r²SCAN predicts that Zn substituting for Co in CsCl-type CoSi in Pm-3m (1 in 16) has a substitution energy of 3.48 eV.
LDA (VWN) predicts that Mn2GeI6 in P-31m, trigonal (remark: not the ground state; doubtful) has a harmonic mean of the directional hole effective masses of 0.636 mₑ.
WC gives fluorite plutonium(IV) oxide a maximum site-projected spin moment of 3.947 μB.
PET-OMat-S (machine-learned potential) gives Sn substituting for Ga (next to 8 Ga and 4 Hf) in HfZrGa6 in P4/mmm (1 in 24) a substitution energy of 0.78 eV.
HSE predicts that Be incorporated on the Al sublattice (BeAl) (site 2 of 3) in Ga5Al3As8 (gallium aluminum arsenide) in R3m, rhombohedral (1/9 substitution) (remark: doubtful: it includes the strain energy of another functional's geometry) has a substitution energy of 1.54 eV.
MS0 predicts that As incorporated on the S sublattice (AsS) in Al2Ag2STe3 in C2, monoclinic (1/4 substitution) has a total spin magnetic moment of the cell of 0.999 μB and a maximum site-projected spin moment of 0.189 μB.
HISS+SOC gives the Ba4P2O (110) surface in Cmce, orthorhombic (16.2 Å slab) a calculated direct gap Eg,dir of 1.665 eV.
In experiments on EuMg2Sb2 (P-3m1), a = 4.686, c = 7.723 Å (trigonal CaAl2Si2-type, 300 K, powder XRD). GGA-PBEsol predicts that EuMg2Sb2 (europium magnesium antimonide) in P-3m1, trigonal has a cell length a of 4.669 Å and a lattice constant c of 7.503 Å.
LDA gives a 2D sheet of As3Se4 in R-3m, rhombohedral (1-layer) a DOS near EF (about ±0.2 eV) of 0.391 states/eV per atom.
optB88-vdW predicts that Hf2SSe3 in Pmn21, orthorhombic has an effective mass of electrons of 0.55 mₑ.
HSE predicts that Ag2SiSTe2 in Cmc21 has a V/N of 27.1 Å³ per atom.
SCAN+rVV10 gives CuCoSi in P-62m a DOS near EF (about ±0.4 eV) of 0.362 states/eV per atom.
r²SCAN predicts that Ru incorporated on the Sn sublattice (RuSn) in rock salt tin(II) telluride in Fm-3m, cubic (1/16 substitution) has a substitution energy of 1.82 eV.
GW (G0W0 from r2SCAN) predicts that the (010) surface of K2Se5 in C2/m (12.4 Å film) has a calculated direct gap Eg,dir of 2.163 eV.
r²SCAN predicts that the (100) face of Sc4Bi2O (scandium bismuth oxide) in I4/mmm, tetragonal (8.6 Å slab) has a DOS near EF (about ±0.2 eV) of 0.926 states/eV per atom.
HSE gives a neutral Cl vacancy in RbMgIrCl6 in P312 (27-atom cell) a calculated maximum bandgap in the neighbourhood of the Fermi energy of 2.834 eV, a calculated E_gap (HOMO-LUMO) of 2.834 eV, a total spin magnetic moment of the cell of 1 μB and a maximum site-projected spin moment of 0.648 μB.
PET-OMat-S (machine-learned potential) predicts that Cu2Ca2SrBaN2 in Amm2, orthorhombic has a V/N of 22.9 Å³ per atom.
HSE gives S incorporated on the P sublattice (SP) (site 2 of 4) in In6GaP7 (indium gallium phosphide) in P1, triclinic (1/14 substitution) a calculated maximum bandgap in the neighbourhood of the Fermi energy of 1.200 eV and a calculated E_gap (HOMO-LUMO) of 0.000 eV.
PET-MAD-S 1.6 (machine-learned potential) predicts that Ba3Cu4Sb4 (barium copper antimonide) in C2/m, monoclinic has a VRH shear modulus G of 29.05 GPa, a Young's modulus (Voigt–Reuss–Hill average) of 73.11 GPa, a Voigt-Reuss-Hill Poisson ratio ν_VRH of 0.258, a polycrystalline P-wave velocity of 3.703 km s⁻¹, an aggregate shear-wave velocity VS of 2.113 km s⁻¹ and a ΘD (elastic) of 233.7 K.
GGA-PBEsol predicts that the (100) face of Ru2Co3 intermetallic in C2/m, monoclinic (10.9 Å slab) (remark: doubtful) has a DOS near EF (about ±0.2 eV) of 1.441 states/eV per atom, a spin polarization around the Fermi energy of -7.90 % and a maximum site-projected spin moment of 1.445 μB.
GGA-PBEsol predicts that GaAl2InP3As in Pm, monoclinic (remark: doubtful: two programs disagree under PBEsol) has an effective mass of electrons of 0.31 mₑ.
GGA-PBEsol gives HfCo6Ga5 intermetallic in Cmmm, orthorhombic (remark: without LO-TO splitting) a highest-frequency Γ mode without LO–TO splitting of 271 cm-1.
MS-PBEl predicts that Ti7RhAl4C4 in Aem2 (far pair) has a DOS near EF (about ±0.4 eV) of 0.541 states/eV per atom.
DD-r2SCANH predicts that Rb incorporated on the Ba sublattice (RbBa) (7-fold site) in beta-K2SO4-type barium orthosilicate (1/8 substitution) has a calculated maximum bandgap in the neighbourhood of the Fermi energy of 5.801 eV, a calculated E_gap (HOMO-LUMO) of 1.584 eV, a total spin magnetic moment of the cell of 1 μB and a maximum site-projected spin moment of 0.539 μB.
PET-OMAD-S (machine-learned potential) predicts that the (110) surface of CaInAs in P4/nmm (11.7 Å film) has an E_surf of 0.39 J m-2.
PET-OMat-S (machine-learned potential) gives Ba2RhAuN (barium rhodium gold nitride) in P4/mmm, tetragonal a VRH shear modulus G of 27.31 GPa, a Young's modulus (Voigt–Reuss–Hill average) of 70.92 GPa, a C11 of 91.96 GPa, a C12 of 23.75 GPa, a C13 of 27.44 GPa and a C33 of 228.9 GPa.
PET-OMAD-S (machine-learned potential) gives Ca3Au4Ge2 (calcium gold germanide) in C2/m, monoclinic an enthalpy of formation of -0.70 eV per atom.
GGA-PBEsol gives the neutral Pd vacancy (VPd) in L11 AgPd in R-3m, rhombohedral (Pd-rich case, periodic cell with 32 atoms) a formation energy of 1.60 eV.
LDA predicts that the (010) face of Sc3Co2Si4 (scandium cobalt silicide) in C2/m, monoclinic (7.8 Å slab) has a DOS near EF (about ±0.2 eV) of 0.916 states/eV per atom.
GGA-PBEsol gives S incorporated on the N sublattice (SN) in Mn3SnN (manganese tin nitride) in Pm-3m, cubic (1/7 substitution) a cell length a of 3.857 Å, an average bond length at the dopant site (6 nearest neighbors) of 2.083 Å and a volumetric strain based on volume per atom of 3.223 %.
GGA-PBEsol predicts that CoNiCu3 in R3m has a magnetic moment of 0.31 μB/atom.
HSE gives the neutral Zr vacancy (VZr) in HfZr3N (hafnium zirconium nitride) in Pm-3m, cubic (40-atom simulation cell) a DOS near EF (about ±0.4 eV) of 0.693 states/eV per atom.